First-principles data

[r²SCAN] C1 Co2 Pr2 Si1 (space group Immm): cell volume per atom = 18 Å³/atom [experiment: volume = 18.31 Å³/atom (296 K, diffraction)]
[r²SCAN+rVV10] In2GaI8 (space group C2/m): cell volume per atom = 41 Å³/atom
[r²SCAN] S12 Te1 Y6 (space group R-3): cell volume per atom = 24 Å³/atom
[r²SCAN] MgAg4Au4 (space group I4/mmm): cell volume per atom = 17 Å³/atom
[r²SCAN] Ca2In5Sn (space group Pbam): cell volume per atom = 26 Å³/atom
[r²SCAN] F13 Ga1 Sb4 (space group I-4): cell volume per atom = 16 Å³/atom
[r²SCAN] Al6 Au2 Ba2 Si3 (space group I4mm): cell volume per atom = 21 Å³/atom
[r²SCAN] Mg1 N2 Ti1 (space group I41/amd): cell volume per atom = 10 Å³/atom
[r²SCAN] Ca2Rh5ZnSi2 (space group P4/mbm): cell volume per atom = 16 Å³/atom
[r²SCAN] Al5 Cu1 Sc1 (space group P4/mmm): cell volume per atom = 17 Å³/atom
[r²SCAN+rVV10] Br8 Ge2 In1 Tl1 (space group P-1): cell volume per atom = 32 Å³/atom
[r²SCAN] Ca2 Cu1 N1 Rh1 (space group P4/mmm): cell volume per atom = 18 Å³/atom